- RbKCd2As2 [P-3m1], (11-20) surface, 4.5 Å film: r2SCAN+SOC (remark: doubtful: it includes the strain energy of another functional's geometry) surface formation energy 0.40 J m-2
- Ga5N2P3 (1 0 0) surface [Imm2], film thickness 3.6 Å: r2SCAN+D3(BJ) theoretical band-gap energy 2.52 eV
- Ba2AuIn3Al4 [P-4m2], Si substituting for In (4-fold site), 6.67% Si: r²SCAN DOS within ~0.4 eV of E_F 0.374 states/eV per atom
- Mg2PdSn2 [I41/amd]: HSE DOS within ~0.2 eV of E_F 0.183 states/eV per atom
- VRh2Ga [I4/mmm], substitutional silver impurity at the rhodium site, sublattice concentration 1/16: r2SCAN+rVV10 DOS within ~0.4 eV of E_F 0.611 states/eV per atom, degree of spin polarisation around E_F 41.97 %, max. atomic spin moment m_s 0.886 Bohr magnetons
- Rb2PdCl3I [Amm2]: r2SCAN+rVV10 electron band mass 0.79 m0
- Hf3NbN4 [R-3m]: GGA-PBEsol lowest zone-centre optic mode frequency (negative when imaginary) 96.52 cm^-1
- Ca4BiTe2I [I4/mmm], substitutional germanium impurity at the bismuth site, sublattice concentration 1/4: r²SCAN total spin magnetic moment of the cell 1 Bohr magnetons, max. atomic spin moment m_s 0.386 Bohr magnetons
- Pt3In4 [R-3m], substitutional cadmium impurity at the indium site (7-fold site), sublattice concentration 1/16: PET-OMAD-S (machine-learned potential) ΔE_sub 0.44 eV
- Zr2TiCu (1 1 0) surface [P4/mmm], film thickness 6.5 Å: MS-PBEl DOS within ~0.2 eV of E_F 1.424 states/eV per atom
- ScTi3Co4Ni4 [Cm]: r²SCAN (remark: doubtful) crystal density 7.210 g/cm^3, ⟨d_NN⟩ 2.470 Å, lattice parameter a 8.347 Å, lattice constant b 4.643 Å, c-axis lattice parameter 8.349 Å, lattice parameter β (conventional cell) 110.3 °
- Sc2Ni6Si (1 0 0) surface [C2/m], film thickness 8.3 Å: BEEF-vdW work function Φ 4.15 eV
- IrRh2NiAl4 (10-10) surface [R-3m], film thickness 3.6 Å: GGA-PBEsol work function Φ 4.51 eV
- rhombohedral perovskite lanthanum gallium oxide, substitutional neodymium impurity at the lanthanum site, dopant: Nd, 12.5%: DD-RSH-CAM theoretical electronic gap between occupied and empty levels 6.841 eV, total spin magnetic moment of the cell 3 Bohr magnetons, max. atomic spin moment m_s 2.928 Bohr magnetons
- Ru2CoNi2Al5 (1 1 0) surface [P4mm], film thickness 4.2 Å: MACE-MPA-0 (machine-learned potential) surface formation energy 1.96 J m-2
- MgCu3Zn9 [P-1], neutral copper monovacancy (next to 2 Cu and 8 Zn), pure-element reservoirs, 26-atom supercell: DFT-LDA (remark: doubtful: it includes the strain energy of another functional's geometry) formation energy E_f 1.52 eV
- CsPdBr3 [C2/c]: PET-OMAD-S (machine-learned potential) formation energy per atom -1.04 eV/atom
- Ti4CuTe8 [F-43m]: vdW-DF-C09 DOS within ~0.4 eV of E_F 0.729 states/eV per atom
- alpha-Sr2VO4 (0 0 1) surface, film thickness 6.3 Å: r²SCAN total magnetic moment per atom 0.14 Bohr magnetons per atom
- Ni2ZrGe2 [P4/nmm], Ga substituting for Ge (5-fold site), 1 in 16: rMS-RPBEl (remark: doubtful: it includes the strain energy of another functional's geometry) ΔE_sub 0.55 eV
- Ta4WMo5 (1 1 0) surface [P4/mmm], film thickness 6.8 Å: r2SCAN+SOC (remark: doubtful) DOS within ~0.2 eV of E_F 0.980 states/eV per atom
- Ag4Cu (1 0 0) surface [P4/nmm], film thickness 7.1 Å: HSE12 theoretical band-gap energy 0.00 eV
- Ba3SiO [Pnma]: B1WC theoretical max. energy gap near E_F 0.957 eV, theoretical electronic gap between occupied and empty levels 0.957 eV [measured: band gap 0.62 eV (orthorhombic inverse perovskite, ceramic, 300 K, diffuse reflectance)]
- Cd4ZnSTe4 [R3m]: GGA-PBEsol atomic volume 30.9 A^3/atom